## Rb2PuO2Cl4 (C2/m), (001) biaxial strain, ε = +2.4%
HSE06 results
computed bandgap: 2.9 eV

## ordered Ba0.5Ca0.5Al2Se2Te2 (C222)
r²SCAN results
computed bandgap: 2.5 eV

## ordered Hg0.6Zn0.4S (I-4m2), uniaxial strain ε = -0.5% along [001]
HSE06 results
computed bandgap: 1.3 eV

## Ag2HgSnSe2Te2 (C2)
mBJ results
computed bandgap: 0.3 eV

## C10H5F5Fe (P21/m), pressurized to 1 GPa
HSE06+D3 results
computed bandgap: 4.8 eV

## Hf2CrMn (Fm-3m), uniaxial strain ∥ [111]: -3%, transverse dimensions constant
PBEsol+DMFT results
computed bandgap: 0.0 eV

## In3AlP2Sb2 (Amm2), +1% uniaxial strain along [100]
PBE0 results
computed bandgap: 1.2 eV

## C6H8Cl2N2Pd (P2/c)
HSE06 results
computed bandgap: 2.8 eV

## Au4Cu3Hg (I4/mmm)
PBEsol results
computed bandgap: 0.0 eV

## LaPdO4 (P-1)
PBEsol results
computed bandgap: 0.0 eV

## NiAu4 (I4/mmm)
HSE06 results
computed bandgap: 0.0 eV

## Ru3Co (Imm2)
HSE06 results
computed bandgap: 0.0 eV

## SiBiTe3 (R-3)
rev-vdW-DF2 results
computed bandgap: 0.6 eV
lab value: band gap 0.25 eV (infrared absorption edge)

## C2H4N4 (P21/c), pressurized to 1 GPa
HSE06+D3(BJ) results
computed bandgap: 6.3 eV

## silver antimony disulfide (Pnma)
HSE06+D3 results
computed bandgap: 2.0 eV
lab value: AgSbS2 (phase not stated): band gap 1.72 eV

## dolomite-type Mg0.5Cd0.5CO3
PBEsol+SOC results
computed bandgap: 3.6 eV

## AuPbSb (F-43m)
PBEsol results
computed bandgap: 0.0 eV

## CaLaGaGe (Amm2)
r²SCAN results
computed bandgap: 0.0 eV

## C8H24In2N2 (P21/c), constrained to the C8H24Al2N2 lattice
DD-RSH-CAM results
computed bandgap: 7.4 eV

## Ag4Ni4Bi (I4/mmm), constrained to the Ag4Cd4Bi lattice
HSE12s results
computed bandgap: 0.0 eV

## MnAl (Pm-3m), +2.4% biaxial strain in the (001) plane, other dimensions held
MS1 results
computed bandgap: 0.0 eV

## C9Fe3O9Te2 (P-1), at 1.5 GPa
LDA results
computed bandgap: 1.7 eV

## L12 TiCo3, uniaxial strain ε = -1.5% along [111]
r²SCAN results
remark: doubtful
computed bandgap: 0.0 eV

## RaSrCaFeS6 (F-43m), spins ferromagnetic
HSE06 results
computed bandgap: 0.0 eV